| Crystal | Space group | System | Method | Theoretical widest gap near the Fermi level [eV] | Theoretical gap between filled and empty levels [eV] | experiment |
|---|---|---|---|---|---|---|
| HfSSe | #156 | (0001) biaxial strain, ε∥ = +1.5% | HSEsol | 1.366 | 1.366 | - |
| aluminum tin oxide Al4SnO8 | #12 | neutral oxygen monovacancy (V_O) (next to 4 Al), periodic cell with 39 atoms | PBE+D3 | 2.131 | 2.131 | - |
| hexagonal caesium magnesium chloride | #194 | - | r2SCAN | 5.883 | 5.883 | band gap 8.5 eV |
| MoSSe | #187 | (0001) biaxial strain, ε∥ = +0.8% | HSE06 | 1.005 | 1.005 | MoSSe (P3m1): band gap 1.96 eV (film, 1 layer, 13 K, scanning tunnelling spectroscopy) |
| CdH2O2 | - | freestanding sheet | HSE06+D3(BJ) | 3.843 | 3.843 | - |
| Ge3Si5 | #160 | - | LDA | 0.536 | 0.536 | - |
| tungsten molybdenum sulfide W3MoS8 | #187 | neutral sulfur monovacancy (V_S) (site 4 of 4), periodic cell with 48 atoms | HSE06@PBE | 0.933 | 0.933 | Mo0.25W0.75S2 (alloy, P63/mmc): optical gap 1.9 eV (1 layer, reflectance contrast at room temperature) |
| W3MoO12 | P4 | - | HSEsol | 1.780 | 1.780 | - |